DFT results

Formula; Symmetry; System; experimental value; Theory; Remark; Result
LaCu2Si2; I4/mmm; -; a = 4.152, c = 9.932 Å (ThCr2Si2 type, powder, 300 K, X-ray diffraction); DFT-r2SCAN; -; "a-axis lattice constant 4.154 Å; c-axis lattice parameter 9.869 Å"
LiNaC2; #44; Ca substituting for Li, 1 in 8; -; DFT-PBE; -; "a-axis lattice constant 4.082 Å; b 5.099 Å; c-axis lattice parameter 6.107 Å; average distance from the impurity site to the 2 nearest atoms 2.543 Å; atomic volume change ΔΩ/Ω_0 2.531 %"
Zr3Ni3Sb4; I-43d; Co substituting for Ni, 1 in 12; -; DFT-r2SCAN; -; "a-axis lattice constant 9.094 Å; average distance from the impurity site to the 8 nearest atoms 2.631 Å; atomic volume change ΔΩ/Ω_0 0.053 %"
wurtzite AlAs; #186; -; -; DFT-PBE; -; "a-axis lattice constant 4.045 Å; c-axis lattice parameter 6.647 Å"
TiZr2HfSi4; #6; Mo substituting for Ti, 1 in 4; -; DFT-r2SCAN; -; "a-axis lattice constant 5.216 Å; b 3.746 Å; c-axis lattice parameter 6.843 Å; average distance from the impurity site to the 7 nearest atoms 2.686 Å; atomic volume change ΔΩ/Ω_0 -0.536 %"
Zr2Si; #140; Al substituting for Si, 1 in 8; -; DFT-PBEsol; -; "a-axis lattice constant 6.567 Å; c-axis lattice parameter 5.285 Å; average distance from the impurity site to the 10 nearest atoms 2.800 Å; atomic volume change ΔΩ/Ω_0 0.963 %"
BAlP2; #156; -; -; DFT-PBE; -; "a-axis lattice constant 3.520 Å; c-axis lattice parameter 6.018 Å"
Zn2Mg5O7; #12; Al substituting for Zn, 1 in 6; -; DFT-r2SCAN; -; "a-axis lattice constant 9.477 Å; b 4.239 Å; c-axis lattice parameter 6.685 Å; average distance from the impurity site to the 6 nearest atoms 1.971 Å; atomic volume change ΔΩ/Ω_0 0.834 %"
Cu2Ru4Ta3Ti3; #164; -; -; DFT-PBE; -; "a-axis lattice constant 4.403 Å; c-axis lattice parameter 10.86 Å; density 11.09 g/cm³; nearest-neighbor distance averaged over all atoms 2.684 Å; min. internuclear distance 2.666 Å"
Sn2GeSi; #156; -; -; DFT-r2SCAN; -; "a-axis lattice constant 4.276 Å; c-axis lattice parameter 14.15 Å"
BiSb3Te6; #8; -; -; DFT-PBEsol; -; "a-axis lattice constant 15.18 Å; b 4.257 Å; c-axis lattice parameter 9.744 Å"
Zn3Hg2S2Se3; #8; Ga substituting for Hg (next to 3 S and 1 Se), 1 in 6; -; DFT-PBEsol; -; "a-axis lattice constant 7.000 Å; b 4.042 Å; c-axis lattice parameter 16.76 Å; average distance from the impurity site to the 4 nearest atoms 2.349 Å; atomic volume change ΔΩ/Ω_0 -0.499 %"
ZrN; #194; -; -; DFT-PBE; -; "a-axis lattice constant 3.199 Å; c-axis lattice parameter 5.693 Å"
Au4Mn; #87; -; a = 6.459, c = 4.042 Å (tetragonal Ni4Mo-type, X-ray diffraction), density 16.7 g/cm³ (ordered tetragonal); DFT-PBEsol; -; "a-axis lattice constant 6.429 Å; c-axis lattice parameter 3.958 Å; density 17.11 g/cm³; nearest-neighbor distance averaged over all atoms 2.812 Å; min. internuclear distance 2.810 Å"
H2Cd2O2BrCl; #156; S substituting for Br, 1 in 4; -; DFT-PBEsol; -; "a-axis lattice constant 3.658 Å; c-axis lattice parameter 10.55 Å; average distance from the impurity site to the 6 nearest atoms 2.731 Å; atomic volume change ΔΩ/Ω_0 -0.669 %"
bcc Fe; Im-3m; Ti substituting for Fe, 1 in 32; -; DFT-PBE; doubtful; "a-axis lattice constant 2.841 Å; average distance from the impurity site to the 8 nearest atoms 2.496 Å; atomic volume change ΔΩ/Ω_0 1.226 %"
SnGe6C; #156; -; -; DFT-PBEsol; -; "a-axis lattice constant 3.894 Å; c-axis lattice parameter 12.86 Å"
GeSi9C2; #8; Al substituting for Si (site 4 of 9), 1 in 18; -; DFT-r2SCAN; -; "a-axis lattice constant 18.95 Å; b 3.543 Å; c-axis lattice parameter 6.305 Å; mean shortest interatomic distance from the doping site 1.973 Å; atomic volume change ΔΩ/Ω_0 0.391 %"
NbTaLi2O6; #146; Ti substituting for Nb, 1 in 4; -; DFT-PBEsol; -; "a-axis lattice constant 5.129 Å; c-axis lattice parameter 13.77 Å; average distance from the impurity site to the 6 nearest atoms 1.970 Å; atomic volume change ΔΩ/Ω_0 -0.487 %"
hcp Au; #194; -; a = 2.9, c = 4.88 Å (diffraction); DFT-PBE; -; "a-axis lattice constant 2.913 Å; c-axis lattice parameter 4.905 Å"
FeB-type TiSi; Pnma; -; a = 6.55, b = 3.64, c = 4.99 Å (published cell of synthetic TiSi, on the paper's own axes), density 4.21 g/cm³ (X-ray); DFT (LDA); -; "a-axis lattice constant 6.399 Å; b 3.586 Å; c-axis lattice parameter 4.921 Å; density 4.467 g/cm³; nearest-neighbor distance averaged over all atoms 2.446 Å; min. internuclear distance 2.371 Å"
Mg2SrSb2; #164; Cd substituting for Mg, 1 in 12; -; DFT-r2SCAN; -; "a-axis lattice constant 4.725 Å; c-axis lattice parameter 7.870 Å; average distance from the impurity site to the 4 nearest atoms 2.914 Å; atomic volume change ΔΩ/Ω_0 0.053 %"
Al4AgCo; #166; Pd substituting for Co, 1 in 4; -; DFT-PBE; -; "a-axis lattice constant 4.165 Å; c-axis lattice parameter 20.78 Å; average distance from the impurity site to the 8 nearest atoms 2.574 Å; atomic volume change ΔΩ/Ω_0 1.755 %"
SnSi3Ge4; #38; -; -; DFT-PBEsol; -; "a-axis lattice constant 4.019 Å; b 8.067 Å; c-axis lattice parameter 11.38 Å"